{"formula": "D022 tantalum trialuminide", "sg": "I4/mmm", "xc": "rev-vdW-DF2", "N(E) within ~0.2 eV of EF [states/eV per atom]": 0.160, "mean Fermi velocity ⟨vF⟩ [10⁵ m/s]": 3.446}
{"formula": "rock-salt ZrC", "sg": "Fm-3m", "case": "-1.5% biaxial strain in the (001) plane", "xc": "LDA", "N(E) within ~0.2 eV of EF [states/eV per atom]": 0.146, "total energy per atom referenced to zero strain [meV atom⁻¹]": 11.49, "mean in-plane stress σ∥ (positive = tensile) [GPa]": -9.659}
{"formula": "RuCu2Al", "sg": "Fm-3m", "xc": "PBE", "N(E) within ~0.2 eV of EF [states/eV per atom]": 0.616, "mean Fermi velocity ⟨vF⟩ [10⁵ m/s]": 3.802}
{"formula": "ZrWC", "sg": "P3m1", "case": "on the lattice of TiWC", "xc": "WC", "N(E) within ~0.2 eV of EF [states/eV per atom]": 0.660, "mean Fermi velocity ⟨vF⟩ [10⁵ m/s]": 2.710}
{"formula": "LuHgSn", "sg": "F4̄3m", "xc": "r2SCAN", "N(E) within ~0.2 eV of EF [states/eV per atom]": 0.577, "mean Fermi velocity ⟨vF⟩ [10⁵ m/s]": 6.221}
{"formula": "epsilon-hafnium dihydride", "case": "-0.8% biaxial strain in the (001) plane", "xc": "r2SCAN", "N(E) within ~0.2 eV of EF [states/eV per atom]": 0.181, "mean Fermi velocity ⟨vF⟩ [10⁵ m/s]": 4.773, "isotropically averaged Drude plasma energy [eV]": 4.026, "bare in-plane plasma frequency ωp,ab [eV]": 4.004, "Drude ħω_p (c-axis component) [eV]": 4.071, "direction-averaged ρλ [10⁻¹⁶ Ω m²]": 18.66}
{"formula": "LiGa", "sg": "Fd3̄m", "case": "-3% biaxial strain in the (001) plane, other dimensions held", "xc": "PBE", "remark": "doubtful", "N(E) within ~0.2 eV of EF [states/eV per atom]": 0.135}
{"formula": "WC-type niobium nitride", "sg": "P6̄m2", "experiment": "NbN (Fm-3m): plasma energy 10.6 eV (film, ellipsometry), plasma energy 9.15 eV (film, Drude-Lorentz fit to a published dielectric function)", "xc": "PBE+rVV10L", "N(E) within ~0.2 eV of EF [states/eV per atom]": 0.112, "isotropically averaged Drude plasma energy [eV]": 1.542, "bare in-plane plasma frequency ωp,ab [eV]": 1.629, "direction-averaged ρλ [10⁻¹⁶ Ω m²]": 63.26, "bulk resistivity × MFP, basal plane [10⁻¹⁶ Ω m²]": 57.13, "ρλ along the c-axis [10⁻¹⁶ Ω m²]": 80.52}
{"formula": "fcc Ir", "sg": "Fm-3m", "case": "+1.2% uniaxial strain along [001]", "experiment": "Ir (Fm-3m): product of resistivity and mean free path 3.8 10⁻¹⁶ Ω m² (film, 295 K, by Fuchs' model, Fuchs-Sondheimer fit of resistivity against thickness)", "xc": "PBEsol", "N(E) within ~0.2 eV of EF [states/eV per atom]": 0.899, "mean Fermi velocity ⟨vF⟩ [10⁵ m/s]": 8.018, "isotropically averaged Drude plasma energy [eV]": 10.67, "bare in-plane plasma frequency ωp,ab [eV]": 10.64, "Drude ħω_p (c-axis component) [eV]": 10.72, "direction-averaged ρλ [10⁻¹⁶ Ω m²]": 3.694}
{"formula": "RuO2", "sg": "P42/mnm", "case": "+0.5% uniaxial strain along [001]", "experiment": "unstrained RuO2 (P42/mnm): plasma energy 5.22 eV (Drude term of Drude-Lorentz fit, bulk), plasma energy 3.16 eV (in the basal plane, reflectivity)", "xc": "PBEsol", "N(E) within ~0.2 eV of EF [states/eV per atom]": 0.559, "isotropically averaged Drude plasma energy [eV]": 3.603, "bare in-plane plasma frequency ωp,ab [eV]": 3.590, "Drude ħω_p (c-axis component) [eV]": 3.629, "direction-averaged ρλ [10⁻¹⁶ Ω m²]": 11.86, "bulk resistivity × MFP, basal plane [10⁻¹⁶ Ω m²]": 12.28}
{"formula": "Ti₂CGe MAX phase", "sg": "P6₃/mmc", "xc": "LDA", "N(E) within ~0.2 eV of EF [states/eV per atom]": 0.381}
{"formula": "tetragonal diplatinum silicide", "case": "at 2.5 GPa", "xc": "optB88-vdW", "N(E) within ~0.2 eV of EF [states/eV per atom]": 0.256, "mean Fermi velocity ⟨vF⟩ [10⁵ m/s]": 10.41}